Computed values

Measurements on undoped MoP (P-6m2) find a band gap of 0 eV (a metal, no gap).
Q: What does PBEsol on rescaled r2SCAN geometries give for an isolated [10-10] wire in vacuum, 0.81 nm in diameter, of MoP (P-6m2) (Mo10P10 per period, 20 atoms in total) (remark: partly reconstructed from the ideal cut)?
A: The calculated band gap is 0.06 eV.